compound & symmetry & case & theory & average volume per atom [Å³ per atom] & experiment \\
\hline
V2NbC2 & R-3m & - & SG4 & 10.9 & - \\
Sr2AuN & R-3m & - & PET-OMat-S (machine-learned potential) & 24.9 & Sr2AuN (Cmcm): volume 23.61 Å³/atom (diffraction) \\
AgCu2Al2 & P3m1 & - & DFT (PBEsol) & 14.8 & - \\
In2Ir & C2/m & +4.5% isotropic strain within the (001) plane & vdW-DF2 & 24.9 & - \\
rhombohedral yttrium oxychloride & - & - & rVV10 & 19.5 & YOCl (P4/nmm): volume 16.75 Å³/atom (diffraction) \\
Rh3RuMo2Si2 & I4mm & - & PET-OMat-S (machine-learned potential) & 13.7 & - \\
In5AlAs2Sb4 & P3m1 & -1% biaxial strain in the (0001) plane & DFT (PBEsol) & 31.0 & - \\
ScAgCsFrCl6 & F-43m & - & PBEsol+SOC & 27.7 & - \\
Rb2CrCl4 & I4/mmm & - & DFT (PBEsol) & 27.6 & volume 29.78 Å³/atom (diffraction) \\
WNb & Cmmm & under an applied pressure of 10 GPa & LAK & 16.8 & - \\
HfSrP2O8 & C2/m & - & DFT (PBEsol) & 13.8 & - \\
AlRu7 & Fmm2 & - & DFT (PBEsol) & 13.4 & - \\